DFT results

GGA-PBEsol predicts that Sn3Pb3S2Se4 (C2) (+1% biaxial strain in the (010) plane) (remark: without LO-TO splitting) has a maximum zone-center phonon frequency (no LO-TO splitting) of 189 cm^-1.

r²SCAN predicts that Sc3Co2Ga (P4/mmm) (-2.4% uniaxial strain along [001]) (remark: without LO-TO splitting) has a maximum zone-center phonon frequency (no LO-TO splitting) of 288 cm^-1.

r²SCAN gives ZrAuAl (P63/mmc) (+3% uniaxial strain along [11-20], other dimensions held) (remark: without LO-TO splitting) a maximum zone-center phonon frequency (no LO-TO splitting) of 316 cm^-1.

r²SCAN gives Ba2GeO4 (I4/mmm) (on the lattice of Ba2SnO4) (remark: without LO-TO splitting) a maximum zone-center phonon frequency (no LO-TO splitting) of 538 cm^-1.

GGA-PBEsol gives CuCdAlS3 (Cm) (+2% biaxial strain in the (001) plane, other dimensions held) (remark: without LO-TO splitting) a maximum zone-center phonon frequency (no LO-TO splitting) of 443 cm^-1.

PET-OMAD-S (machine-learned potential) gives Ge2CdS2Te (P3m1) (remark: without LO-TO splitting) a maximum zone-center phonon frequency (no LO-TO splitting) of 229 cm^-1.

r²SCAN predicts that In5AlAs6 (P3m1) (remark: without LO-TO splitting) has a maximum zone-center phonon frequency (no LO-TO splitting) of 355 cm^-1.

PET-OMAD-S (machine-learned potential) predicts that CoCN2 (P63/mmc) (-1% biaxial strain in the (0001) plane) (remark: without LO-TO splitting) has a maximum zone-center phonon frequency (no LO-TO splitting) of 1903 cm^-1.

PET-MAD-S 1.6 (machine-learned potential) predicts that In5Al2As4P3 (R3m) (+6.75% shear strain between [1-100] and [0001]) (remark: without LO-TO splitting) has a maximum zone-center phonon frequency (no LO-TO splitting) of 429 cm^-1.

PET-OMat-S (machine-learned potential) gives ZnIn2Se4 (P-42m) (-2% biaxial strain in the (001) plane) (remark: without LO-TO splitting) a maximum zone-center phonon frequency (no LO-TO splitting) of 208 cm^-1.

r²SCAN+D3(BJ) predicts that Ti3TeO5 (P31m) (remark: without LO-TO splitting) has a maximum zone-center phonon frequency (no LO-TO splitting) of 641 cm^-1.

GGA-PBEsol predicts that TiPd2Zn (P4/mmm) (remark: without LO-TO splitting) has a maximum zone-center phonon frequency (no LO-TO splitting) of 269 cm^-1.

PBEsol+U predicts that AlB2-type CaSi2 (P6/mmm) (remark: without LO-TO splitting) has a maximum zone-center phonon frequency (no LO-TO splitting) of 431 cm^-1. In the lab, CaSi2 (layered Zintl phase, R-3m) shows a highest zone-centre phonon of 415 cm⁻¹ (powder, Raman spectroscopy).

MACE-MPA-0 (machine-learned potential) gives MnZn2CoSe4 (P-42m) (+0.75% uniaxial strain along [001]) (remark: doubtful: it relaxed to a cell whose proportions differ from the given one's by over 8%; without LO-TO splitting) a maximum zone-center phonon frequency (no LO-TO splitting) of 199 cm^-1.

r²SCAN gives RuPtO4 (Cmmm) (+1.2% biaxial strain in the (001) plane) (remark: without LO-TO splitting) a maximum zone-center phonon frequency (no LO-TO splitting) of 705 cm^-1.

PET-OMat-S (machine-learned potential) gives A15 Mo3Ir (+1% uniaxial strain along [111]) (remark: without LO-TO splitting) a maximum zone-center phonon frequency (no LO-TO splitting) of 262 cm^-1.

MACE-MPA-0 (machine-learned potential) predicts that InB4P3As2 (R3m) (at 6 GPa) (remark: without LO-TO splitting) has a maximum zone-center phonon frequency (no LO-TO splitting) of 663 cm^-1.

r²SCAN gives Ba2TcH7 (Cm) (+6.75% shear strain between [001] and [010]) (remark: doubtful: the cell may not be fully relaxed; without LO-TO splitting) a maximum zone-center phonon frequency (no LO-TO splitting) of 1958 cm^-1.

r²SCAN predicts that Y2HfN (Immm) (on the lattice of Sc2HfN) (remark: without LO-TO splitting) has a maximum zone-center phonon frequency (no LO-TO splitting) of 563 cm^-1.

HSE predicts that MgCd2PbSSe3 (Pm) (on the lattice of MgCd2HgSSe3) (remark: without LO-TO splitting) has a maximum zone-center phonon frequency (no LO-TO splitting) of 367 cm^-1.

HSE gives Al2TaAsO8 (Cmmm) (remark: without LO-TO splitting) a maximum zone-center phonon frequency (no LO-TO splitting) of 913 cm^-1.

GGA-PBEsol gives gamma-Ge3N4 (-2% uniaxial strain along [001]) (remark: without LO-TO splitting) a maximum zone-center phonon frequency (no LO-TO splitting) of 836 cm^-1. Experimentally, unstrained Ge3N4 (Fd-3m) has a highest zone-centre phonon of 854 cm⁻¹ (polycrystal, Raman).

PET-OMat-S (machine-learned potential) predicts that Y4Hf3ZrP4 (C2/m) (remark: without LO-TO splitting) has a maximum zone-center phonon frequency (no LO-TO splitting) of 271 cm^-1.

GGA-PBEsol predicts that YAuCuSi2 (I-4m2) (remark: without LO-TO splitting) has a maximum zone-center phonon frequency (no LO-TO splitting) of 478 cm^-1.

PET-MAD-S 1.6 (machine-learned potential) predicts that Zr3C2 (P-3m1) (-1.5% biaxial strain in the (11-20) plane) (remark: without LO-TO splitting) has a maximum zone-center phonon frequency (no LO-TO splitting) of 574 cm^-1.

rVV10 gives HgCN2 (P21/c) (-3% biaxial strain in the (010) plane) (remark: without LO-TO splitting) a maximum zone-center phonon frequency (no LO-TO splitting) of 2015 cm^-1.

PET-OMAD-S (machine-learned potential) predicts that AgAl3As2Te2 (P-4m2) (remark: without LO-TO splitting) has a maximum zone-center phonon frequency (no LO-TO splitting) of 364 cm^-1.

PET-OMAD-S (machine-learned potential) predicts that Ti4AgAl3 (Pmmm) (remark: without LO-TO splitting) has a maximum zone-center phonon frequency (no LO-TO splitting) of 319 cm^-1.

r²SCAN predicts that Ta2NbWRu2 (Cmmm) (remark: without LO-TO splitting) has a maximum zone-center phonon frequency (no LO-TO splitting) of 239 cm^-1.

r²SCAN gives SrIn2I4 (C2/m) (at 1 GPa) (remark: without LO-TO splitting) a maximum zone-center phonon frequency (no LO-TO splitting) of 137 cm^-1.

SevenNet-l3i5 (machine-learned potential) gives HfTaNbC3 (I4mm) (remark: without LO-TO splitting) a maximum zone-center phonon frequency (no LO-TO splitting) of 654 cm^-1.

GGA-PBEsol predicts that NiPtBr6 (R-3) (remark: not the ground state; without LO-TO splitting) has a maximum zone-center phonon frequency (no LO-TO splitting) of 216 cm^-1.